Computed values

GaTiB (P-6m2, hexagonal) (+0.5% equibiaxial strain in (0001)) was studied in PBEsol, where its volume equals 12.0 Å^3/atom.
AlZrSc2C (P4/mmm, tetragonal) was studied in r²SCAN, where its volume equals 18.2 Å^3/atom.
ZrLi3NaSe4 (P-43m, cubic) was studied in r²SCAN, where its volume equals 27.8 Å^3/atom.
Al2B2As3P (Pm, monoclinic) was studied in r²SCAN+D3(BJ)+SOC, where its volume equals 17.1 Å^3/atom.
RuW2MoCN (Imm2, orthorhombic) was studied in r²SCAN, where its volume equals 12.0 Å^3/atom.
AuRhO2 (P63/mmc) was studied in r²SCAN, where its volume equals 12.7 Å^3/atom.
Cs3LaSc2S6 (Cm) was studied in r²SCAN, where its volume equals 28.2 Å^3/atom.
SrTe2 (I4/mcm, tetragonal) was studied in r²SCAN, where its volume equals 35.3 Å^3/atom.
Within PET-OMAD-S (machine-learned potential), CdIn2SiO6 (R3) (+2.25% biaxial strain in the (0001) plane) is found to have a volume of 11.8 Å^3/atom.
Within optB88-vdW, Pd2AuSbSn (P3m1, trigonal) is found to have a volume of 20.5 Å^3/atom.
Within r²SCAN, Al3Rh2Ti (P4/mmm, tetragonal) (-0.75% equibiaxial strain in (001)) is found to have a volume of 14.1 Å^3/atom.
Within LDA, Ti3C2 (P-3m1, trigonal) is found to have a volume of 11.5 Å^3/atom.
Within HSE06, AgCd3Ca8 (P422, tetragonal) is found to have a volume of 34.1 Å^3/atom.
Zn4Hg3CdTe8 (P3m1, trigonal) was studied in r²SCAN, where its volume equals 31.9 Å^3/atom.
Within MS1, AlB2N3 (P-4m2, tetragonal) (under 3 GPa pressure) is found to have a volume of 7.2 Å^3/atom.
As measured, TiSe2 (P-3m1) has a volume of 21.80 Å³/atom (diffraction). Within PBEsol, TiSe2 (I41/amd, tetragonal) is found to have a volume of 21.3 Å^3/atom.
Measurements on unstrained Cu (Fm-3m) find a volume of 11.81 Å³/atom (diffraction). Within LDA, Cu (Fm-3m) (+1% uniaxial strain along [110]) is found to have a volume of 10.9 Å^3/atom.
BiSbAlS4Br (Cm, monoclinic) (-2.4% equibiaxial strain in (001)) was studied in r²SCAN+D3(BJ), where its volume equals 23.0 Å^3/atom.
SiC2N4 (Pn-3m) was studied in r²SCAN, where its volume equals 20.9 Å^3/atom.
Experimentally, CaZn2As2 (P-3m1) has a volume of 21.03 Å³/atom (diffraction). Within PET-MAD-S 1.6 (machine-learned potential), CaZn2As2 (P-3m1) is found to have a volume of 20.8 Å^3/atom.
In the lab, unstrained ZnSnAs2 (I-42d) shows a volume of 25.04 Å³/atom (diffraction). Within PBEsol, chalcopyrite ZnSnAs2 (I-42d) (+0.5% biaxial strain in the (001) plane) is found to have a volume of 25.1 Å^3/atom.
Al2MgPt9 (P-3m1, trigonal) was studied in SCAN+rVV10, where its volume equals 14.2 Å^3/atom.
Within r²SCAN, AgIr2Y2 (Immm, orthorhombic) is found to have a volume of 20.7 Å^3/atom.
Within PBEsol, In4GaPAs4 (Imm2) (-2.4% uniaxial strain along [010]) is found to have a volume of 26.2 Å^3/atom.